Ge$_{6}$Si$_{3}$C (space group No. 160), -1.2% isotropic strain within the (0001) plane by GGA-PBEsol → volume 19.3 Å³/atom
Ga3Al2N2Sb3 (space group Cm) by PBEsol+D3(BJ) → density of states within about 0.2 eV of the Fermi level 0.135 states/eV per atom
MnRhCoGe (space group No. 216) by HSE → bulk modulus 161 GPa
CrNi$_{2}$S$_{4}$ (space group No. 2) by HSE (remark: not the ground state) → net magnetic moment 0.16 μB/atom
Sr$_{2}$Ca$_{2}$Sb$_{2}$Se (space group No. 139) by HSE → mean electron effective mass 0.29 m_e
CoNiAgCu (space group No. 25), ε = +1% along [001], all other strain components zero by DFT-LDA → orbital moment of the most magnetic element 0.114 μB, energy relative to the unstrained cell 1.031 meV/atom, uniaxial stress, positive in tension 2.734 GPa
Ru$_{4}$NiCu$_{5}$ (space group No. 156) by HSE → calculated band gap 0.00 eV
Ca$_{2}$V$_{3}$O$_{8}$ (space group No. 12) by DFT-LDA → density of states within about 0.4 eV of the Fermi level 0.439 states/eV per atom, spin polarisation near the Fermi level 94.49 %, largest spin moment on one atom 1.077 μB
rhombohedral Bi2Se3 (space group R-3m) by PET-OMat-S+D3(BJ) (machine-learned potential) → volume 28.4 Å³/atom; vs experiment: volume 28.38 Å³/atom (diffraction)
Sr$_{2}$CuSeO$_{6}$ (space group No. 87) by GGA-PBEsol → formation energy -1.68 eV/atom
FeCuC5N6O (space group I4mm) by r²SCAN → net magnetic moment 0.07 μB/atom
In$_{2}$SnSi$_{3}$O$_{11}$ (space group No. 1) by r²SCAN+D3(BJ) → mean electron effective mass 0.49 m_e
TiSnS2Se2 (space group C2/m) by r²SCAN+rVV10 → shortest distance from Ti to its first shell of neighbours 2.461 Å, longest distance from Ti to its first shell of neighbours 2.571 Å
PbZnSSe (space group P63mc) by MACE-MPA-0 (machine-learned potential) (remark: without LO-TO splitting) → highest zone-center phonon frequency 273 cm-1
SiO$_{2}$ (space group No. 182) by BLYP → volume 16.1 Å³/atom; vs experiment: SiO2 (P3121): volume 12.56 Å³/atom (diffraction)
Mg$_{2}$HfIn (space group No. 123) by r²SCAN → lattice constant a 4.325 Å, lattice constant c 4.495 Å, density 6.752 g/cm³, mean distance to the nearest neighbour 3.058 Å
Hg3Bi2S2Cl8 (space group C2/m), +1.6% biaxial strain in the (100) plane by PET-MAD-S 1.6+D3(BJ) (machine-learned potential) → volume 27.2 Å³/atom; vs experiment: unstrained Hg3Bi2S2Cl8 (C2/m): volume 26.40 Å³/atom (293 K, diffraction)
MgInH5 (space group Immm) by r²SCAN → onset of strong absorption (10 per μm) 3.653 eV, reflectance at 589 nm 14.16 %, refractive index at 589 nm 2.207, extinction coefficient at 589 nm 0.000, refractive index at 193 nm 2.043, extinction coefficient at 193 nm 1.582
PbCuAsS4 (space group C2) by SevenNet-0 (machine-learned potential) (remark: doubtful: it relaxed to a cell whose proportions differ from the given one's by over 8%) → volume 24.8 Å³/atom
RhCo$_{3}$Ag$_{3}$Pt (space group No. 115) by r²SCAN → formation energy 0.24 eV/atom
TaRu (space group P4/mmm), +1.5% uniaxial strain along [001] by SG4 → density of states within about 0.2 eV of the Fermi level 0.986 states/eV per atom, mean Fermi velocity 5.016 10⁵ m/s, energy relative to the unstrained cell 1.708 meV/atom, uniaxial stress, positive in tension 3.097 GPa
Ca$_{3}$Cd$_{2}$Ge$_{4}$ (space group No. 12) by GGA-PBEsol → calculated band gap 0.00 eV
Ta$_{2}$SnS$_{4}$Se$_{2}$ (space group No. 156) by r²SCAN+D3(BJ) → density 6.465 g/cm³, mean distance to the nearest neighbour 2.553 Å, lattice constant a 3.442 Å, lattice constant c 19.20 Å, mean distance from the Sn site to its 6 nearest neighbours 2.664 Å
rhombohedral BiFeO$_{3}$, [0001]–[11$\bar{2}$0] shear strain: +1.8% by r²SCAN+rVV10 → largest spin moment on one atom 3.872 μB, energy relative to the unstrained cell 0.503 meV/atom, shear stress 0.724 GPa; vs experiment: unstrained BiFeO3 (R3c): ordered moment 3.75 μB (for Fe)